Simulation summary

According to MACE-MPA-0 (machine-learned potential), tetragonal Ti-Co-Ag-Al compound TiCoAgAl [P4mm, No. 99] has an atomic volume of 14.6 Å³/atom.
According to r²SCAN, hcp Cu has an atomic volume of 11.6 Å³/atom. As measured, Cu (Fm-3m) has a volume of 11.81 Å³/atom (diffraction).
According to r²SCAN, tetragonal ordered Hf0.75Zr0.25O2 [P-42m, No. 111] has an atomic volume of 11.0 Å³/atom.
According to SevenNet-0 (machine-learned potential), CrTaO4 [I41md] (+2% biaxial strain in the (001) plane) has an atomic volume of 11.6 Å³/atom.
At the GGA-PBEsol level, orthorhombic InGa6Sb7 (indium gallium antimonide) [Imm2, No. 44] (+1.5% uniaxial strain along [010]) shows an atomic volume of 29.6 Å³/atom.
According to r²SCAN, cubic Sn [Pm-3m, No. 221] has an atomic volume of 28.6 Å³/atom. Experimentally, Sn (I41/amd) has a volume of 27.06 Å³/atom (298 K, diffraction).
At the GGA-PBE level, TaWC2 [P4/mmm] shows an atomic volume of 10.9 Å³/atom.
According to r²SCAN, α-CsPbBr3 has an atomic volume of 42.0 Å³/atom. When it is measured, the volume is 40.45 Å³/atom (diffraction).
At the GGA-PBEsol level, orthorhombic Ba3Ti2SnO9 (barium titanium tin oxide) [Pmm2, No. 25] (+1.5% uniaxial strain along [010]) shows an atomic volume of 13.2 Å³/atom.
According to GGA-PBEsol, monoclinic Zr3TiPt4Si4 (zirconium titanium platinum silicide) [Pm, No. 6] (+1% biaxial strain in the (001) plane) has an atomic volume of 15.9 Å³/atom.
According to CHGNet 0.3.0+D3(BJ) (machine-learned potential), triclinic CuWO4 (copper tungsten oxide) [P-1, No. 2] (+1.5% biaxial strain in the (010) plane) has an atomic volume of 11.5 Å³/atom. Experimentally, unstrained CuWO4 (P-1) has a volume of 11.02 Å³/atom (diffraction).
At the GGA-PBEsol level, Fe6CoPdNi2 [P4mm] (+3% uniaxial strain along [100]) shows an atomic volume of 11.5 Å³/atom.
According to r²SCAN, Cu2ZnPbS4 [I-4] has an atomic volume of 20.6 Å³/atom.
According to GGA-PBEsol, monoclinic CdHgZn3Te5 (cadmium mercury zinc telluride) [Cm, No. 8] (+3% uniaxial strain along [001]) has an atomic volume of 30.6 Å³/atom.
According to r²SCAN+rVV10, rhombohedral Sc2Se3 (scandium selenide) [R-3m, No. 166] has an atomic volume of 24.2 Å³/atom.
According to PBE+D3(BJ), orthorhombic WMoSSe3 [Pmn2_1, No. 31] (-0.5% biaxial strain in the (010) plane) has an atomic volume of 19.0 Å³/atom.
According to GGA-PBE, cubic Ba2HfZrO6 (barium hafnium zirconium oxide) [Fm-3m, No. 225] has an atomic volume of 15.0 Å³/atom.
At the PET-OMAD-S+D3(BJ) (machine-learned potential) level, berndtite (SnS2) [P-3m1, No. 164] shows an atomic volume of 21.0 Å³/atom.
According to SevenNet-0 (machine-learned potential), orthorhombic Pb2BiTaO6 (lead bismuth tantalum oxide) [Amm2, No. 38] (+2.4% biaxial strain in the (001) plane) has an atomic volume of 17.9 Å³/atom.
According to GGA-PBE, tetragonal KLiSe (potassium lithium selenide) [P4/nmm, No. 129] (+0.8% uniaxial strain along [100]) has an atomic volume of 25.1 Å³/atom. In the lab, unstrained KLiSe (P4/nmm) shows a volume of 24.62 Å³/atom (diffraction).
At the EAM (force field) level, L11 PtPd [R-3m] (at 3 GPa) shows an atomic volume of 14.6 Å³/atom.
According to MACE-MPA-0 (machine-learned potential), Li3Hg [Pm-3m] has an atomic volume of 17.7 Å³/atom. As measured, Li3Hg (Fm-3m) has a volume of 17.65 Å³/atom (diffraction).
According to MACE-MPA-0 (machine-learned potential), hexagonal AuBSi [P6_3/mmc, No. 194] (remark: doubtful: it relaxed to a cell whose proportions differ from the given one's by over 8%) has an atomic volume of 14.0 Å³/atom.
According to GFN1-xTB (tight binding), tetragonal ordered Sn0.25Si0.25Ge0.5 [P-4m2, No. 115] (-1% biaxial strain in the (001) plane) has an atomic volume of 25.0 Å³/atom.